Simulation summary

| formula | symmetry | system | method | average volume per atom [Å3/atom] | lab value |
|---|---|---|---|---|---|
| TiNbN₂ (titanium niobium nitride) | P4/mmm | uniaxial [001] strain of +0.5% | LDA | 9.8 | - |
| Sb | Fm3̄m | - | PBE | 27.2 | volume = 24.49 Å³/atom (diffraction) |
| Pb2TiCrO6 | P4/mmm | - | PET-OMat-S (machine-learned potential) | 12.2 | - |
| InScAsI | P-6m2 | - | rev-vdW-DF2 | 32.3 | - |
| GeHfO4 | Cmmm | - | LDA+U | 10.8 | GeHfO4 (I41/a): volume = 10.34 Å³/atom (diffraction) |
| PbSi₇C₄Ge₄ | P3m1 | under an applied pressure of 2.5 GPa | PET-OMat-S (machine-learned potential) | 15.4 | - |
| HfZrS4 | P-3m1 | - | PBE+D3(BJ) | 21.7 | - |
| RuCuAg | I4mm | +0.5% biaxial strain in the (110) plane | PET-OMat-S (machine-learned potential) | 14.5 | - |
| Sb₄N₃F₃ | C2/m | under an applied pressure of 6 GPa | LDA | 13.9 | - |
| BaPbSn₂O₆ (barium lead tin oxide) | Amm2 | (100) plane strained biaxially by -1.5% | r2SCAN | 13.7 | - |
| IrCu3Al8 | C222 | -1.5% biaxial strain in the (010) plane | PBE | 14.9 | - |
| PtNi3Sn4 | R3m | - | LDA | 16.6 | - |